Computed values

We ran PBEsol+D3 on Al2AsSb (P3m1) and found that its lowest Γ-point phonon frequency excluding acoustic modes (imaginary reported as negative) is 52.95 1/cm.
When Ba2ZrSnO6 (No. 123) is calculated with PBE, the lowest Γ-point phonon frequency excluding acoustic modes (imaginary reported as negative) is 86.91 1/cm.
We ran PET-OMat-S (machine-learned potential) on B2PN (No. 115) ((001) in-plane biaxial strain of -2.4%) and found that its lowest Γ-point phonon frequency excluding acoustic modes (imaginary reported as negative) is 391.2 1/cm.
We ran r2SCAN on MgZn4O5 (C2/m) (-1.5% biaxial strain in the (001) plane, other dimensions held) and found that its lowest Γ-point phonon frequency excluding acoustic modes (imaginary reported as negative) is 133.2 1/cm, its average ε_∞ is 4.276 and its polarization-averaged long-wavelength refractive index is 2.068.
When Sn3Ge2 (No. 127) is calculated with PBE, the lowest Γ-point phonon frequency excluding acoustic modes (imaginary reported as negative) is 28.19 1/cm.
We ran PBE on SrCaO2 (No. 166) (under 4 GPa) and found that its lowest Γ-point phonon frequency excluding acoustic modes (imaginary reported as negative) is 140.9 1/cm.
We ran PBEsol on Ga3As2Sb (Imm2) (-3% biaxial strain in the (100) plane, other dimensions held) and found that its lowest Γ-point phonon frequency excluding acoustic modes (imaginary reported as negative) is 52.88 1/cm.
We ran PBEsol+D3(BJ) on 2H-CuAlO2 and found that its lowest Γ-point phonon frequency excluding acoustic modes (imaginary reported as negative) is 71.91 1/cm and its average ε_∞ is 5.798. As measured, CuAlO2 (R-3m) has an electronic permittivity of 5.1 (single crystal, in the basal plane, fit to refractive-index dispersion from interference fringes).
We ran PBE on ZrMoSi2 (No. 166) and found that its lowest Γ-point phonon frequency excluding acoustic modes (imaginary reported as negative) is 137.2 1/cm.
When Co4GeSi3 (R3) (at 4.5 GPa) is calculated with GFN1-xTB (tight binding), the lowest Γ-point phonon frequency excluding acoustic modes (imaginary reported as negative) is 149.5 1/cm.
We ran PET-OMAD-S (machine-learned potential) on a two-dimensional crystal of TaSnTe4 (+1% in-plane biaxial strain) and found that its lowest Γ-point phonon frequency excluding acoustic modes (imaginary reported as negative) is 17.17 1/cm.
When AgInSn (No. 156) is calculated with PET-OMat-S (machine-learned potential), the lowest Γ-point phonon frequency excluding acoustic modes (imaginary reported as negative) is 37.60 1/cm.
When Fe3Ni2 (No. 69) is calculated with MACE-MPA-0 (machine-learned potential), the lowest Γ-point phonon frequency excluding acoustic modes (imaginary reported as negative) is 94.99 1/cm.
When InGaPAs (Pmm2) is calculated with AM05, the lowest Γ-point phonon frequency excluding acoustic modes (imaginary reported as negative) is 68.25 1/cm.
We ran SevenNet-l3i5 (machine-learned potential) on Ag2TaNbO6 (No. 148) and found that its lowest Γ-point phonon frequency excluding acoustic modes (imaginary reported as negative) is -126.6 1/cm.
We ran PET-OMat-S (machine-learned potential) on CdZnO2 (No. 160) (+2% biaxial (0001) strain at constant perpendicular cell length) and found that its lowest Γ-point phonon frequency excluding acoustic modes (imaginary reported as negative) is 71.18 1/cm.
We ran PBE on MoRu (No. 187) and found that its lowest Γ-point phonon frequency excluding acoustic modes (imaginary reported as negative) is 131.7 1/cm.
We ran r2SCAN on Cd3HgZnS5 (Cm) and found that its lowest Γ-point phonon frequency excluding acoustic modes (imaginary reported as negative) is 26.67 1/cm.
We ran PBEsol on LuNbO4 (No. 13) (at the lattice parameters of InNbO4) and found that its lowest Γ-point phonon frequency excluding acoustic modes (imaginary reported as negative) is 64.68 1/cm, its average ε_∞ is 5.079 and its polarization-averaged long-wavelength refractive index is 2.254.
When TaAl2 (No. 225) is calculated with EAM (force field), the lowest Γ-point phonon frequency excluding acoustic modes (imaginary reported as negative) is 174.2 1/cm.
When HfTiC2 (No. 65) is calculated with LDA, the lowest Γ-point phonon frequency excluding acoustic modes (imaginary reported as negative) is -154.8 1/cm.
When MgZn3O4 (Amm2) (-3% uniaxial strain along [010], other dimensions held) is calculated with PBE, the lowest Γ-point phonon frequency excluding acoustic modes (imaginary reported as negative) is 48.74 1/cm, the average ε_∞ is 4.141 and the polarization-averaged long-wavelength refractive index is 2.035.
When CdZn2O3 (No. 186) is calculated with optB88-vdW, the lowest Γ-point phonon frequency excluding acoustic modes (imaginary reported as negative) is 21.16 1/cm.
When RuNi3Si4 (Pm) is calculated with SevenNet-0 (machine-learned potential), the lowest Γ-point phonon frequency excluding acoustic modes (imaginary reported as negative) is 110.8 1/cm.